DFT results

| Formula | Space group | System | Method | Remark | Result | measured |
|---|---|---|---|---|---|---|
| CaYNi2 | P4/mmm | - | PBEsol+DMFT | - | max. long-lived d moment (PM state) 0.053 μ_B; largest equal-time local magnetic moment of any d shell 0.945 μ_B; quasiparticle mass enhancement factor m*/m_b 1.182 | - |
| Ca5 S4 Se1 | I4/mmm, No. 139 | - | PET-OMAD-S (machine-learned potential) | - | bulk modulus B_0 59 GPa | - |
| Bi1 La1 O2 Se1 | P21/m, No. 11 | uniaxially strained by +1.5% along [001] | DD-r2SCANH | - | computed E_g (direct) 3.737 eV | - |
| Hg4 S3 Se3 Zn2 | P1, No. 1 | - | DFT-PBEsol | - | mean atomic volume 24.7 A^3/atom | - |
| Sc2CuAg | P4/mmm | - | DFT-r2SCAN | - | Drude plasma energy ħω_p averaged over directions 4.888 eV; in-plane Drude plasma frequency 4.900 eV; c-axis Drude plasma frequency 4.863 eV; ρ_0λ averaged over transport directions 10.91 10⁻¹⁶ Ω m²; in-plane ρλ product 10.81 10⁻¹⁶ Ω m²; ρ × λ parallel to the c axis 11.10 10⁻¹⁶ Ω m² | - |
| Ba1 O3 Sb1 | R-3, No. 148 | (11-20) in-plane biaxial strain of -1.5% | HISS+SOC | - | lowest zone-centre optic mode frequency (negative when imaginary) 49.82 1/cm | - |
| RbKZnO2 | I4mm | - | DFT-PBEsol | - | ε(0) 7.3 | - |
| Rh5 W3 | Amm2, No. 38 | - | MACE-MPA-0 (machine-learned potential) | - | mean atomic volume 14.6 A^3/atom | - |
| Ba2BiSbO6 | C2/m | - | DFT (LDA) | - | heat of formation -2.46 eV/atom | - |
| NiAs-type ScTe | P63/mmc | +2% uniaxial strain along [1-100] | DFT-r2SCAN | without LO-TO splitting | top zone-centre optical mode 209 1/cm | - |
| B1 Cu2 Ga1 Te4 | I-4, No. 82 | uniaxially strained by +1% along [100] | B3PW91 | - | computed electronic band gap 1.95 eV | - |
| wurtzite ZnTe | - | - | DFT-HSE06 | - | computed electronic band gap 2.28 eV | ZnTe (P63mc): band gap 2.3 eV (nanostructure, micro-photoluminescence of single nanowires at room temperature) |
| Zr3SSe5 | P3m1 | -1% biaxial strain in the (0001) plane | HSE06+D3(BJ) | - | mean atomic volume 23.0 A^3/atom | - |
| Au2 Cs2 S1 Se3 | Amm2, No. 38 | - | DFT-PBEsol | - | lowest zone-centre optic mode frequency (negative when imaginary) 19.03 1/cm | - |
| Cu1 Mg2 Sr1 | R3m, No. 160 | - | SevenNet-l3i5 (machine-learned potential) | - | heat of formation -0.03 eV/atom | - |
| Lu1 O4 Sb1 | I41/a, No. 88 | - | DFT-HSE06 | - | computed E_g (direct) 4.321 eV | - |